Calculated properties

At the PBE level, YPbPSe (space group P4/mmm) shows a volume of 26.1 Å³/atom.
At the PET-OMAD-S (machine-learned potential) level, V₂Ti₂CN (space group C2/m, No. 12) (+0.5% equibiaxial strain in (001)) shows a volume of 11.5 Å³/atom.
According to SevenNet-0 (machine-learned potential), NiPtFe₆ (space group P4/mmm, No. 123) (remark: doubtful: it relaxed to a cell whose proportions differ from the given one's by over 8%) has a volume of 12.3 Å³/atom.
In experiments on NaCl (Fm-3m) at ambient pressure, the volume is 22.43 Å³/atom (298 K, diffraction). According to r2SCAN, NaCl (at a pressure of 2 GPa) has a volume of 20.5 Å³/atom.
According to PET-OMat-S (machine-learned potential), Ni₄Fe₃Mn₃ (space group P4/mmm, No. 123) (+3.6% [110] uniaxial strain) has a volume of 11.3 Å³/atom.
According to LDA, MoTi (space group C2/m, No. 12) has a volume of 15.2 Å³/atom.
According to PBE, ZrHfBa₂O₆ (space group P4/mmm, No. 123) (+3% [100] uniaxial strain) has a volume of 15.3 Å³/atom.
As measured, WS2 (R3m) at ambient pressure has a volume of 17.74 Å³/atom (diffraction). At the optB88-vdW level, rhombohedral WS₂ (at a pressure of 1.5 GPa) shows a volume of 17.8 Å³/atom.